Calculated properties

With DFT (PBEsol), we obtain for rutile stannic oxide a lattice constant a of 4.769 Å and a lattice constant c of 3.213 Å. In experiments on it, a = 4.74, c = 3.19 Å (rutile).
Calculations on Ti₄C₃N [#166] with DFT (PBE) yield a lattice constant a of 3.050 Å and a lattice constant c of 29.85 Å.
Calculations on a N-on-O substitution (NO) in Li₂PdO₂ [#71] (N doping level: 10%) with DFT (PBEsol) yield a net spin moment of the cell of 1 μB and a largest spin moment on one atom of 0.474 μB.
With PBE+D3(BJ), we obtain for a vanadium-on-W substitution in 3R-tungsten disulphide [#160] (V doping level: 14.3%) a lattice constant a of 3.162 Å, a lattice constant c of 17.74 Å, a mean distance from the doped site to its 6 nearest neighbours of 2.352 Å and a change in volume per atom of -1.743 %.
Calculations on P substituting for N (next to 3 Hf and 3 Zr) in HfZr2CN2 [P3m1] (25% P) with DFT-LDA yield a density of states within about 0.4 eV of the Fermi level of 0.290 states/eV per atom.
Calculations on PdNi₃Ge₂Si₂ [#6] with PET-OMat-S (machine-learned potential) yield a bulk modulus of 138 GPa.
With DFT (PBE), we obtain for CsKY2Cd2N4 [I-42m] (remark: doubtful: it includes the strain energy of another functional's geometry) an energy of formation of -0.3 eV per atom.
With DFT (PBEsol), we obtain for GeSi2C2Sn [Cm] (remark: doubtful: it includes the strain energy of another functional's geometry) an energy of formation of 0.3 eV per atom.
Calculations on a neutral Nb vacancy in Ta3NbC4 [P-6m2] (32-atom cell, from the pure elements) with PET-MAD-S 1.6 (machine-learned potential) yield a defect formation energy of 5.0 eV.
With HSE06@PBE, we obtain for rhombohedral indium(III) oxide (0001) (d_slab = 9.7 Å) an ionization potential of 7.5 eV. In the lab, In2O3 (Ia-3) shows an ionisation energy of 8.15 eV.
Calculations on zinc-blende cadmium selenide [#216] with SCAN yield a volume of 29 Å³ per atom. In the lab, CdSe (P63mc) shows a volume of 28.05 Å³/atom (diffraction).
Calculations on a neutral Se vacancy (site 1 of 2) in Zn3S2Se [P3m1] (36-atom cell, from the pure elements) with DFT (r2SCAN) yield a defect formation energy of 3.6 eV.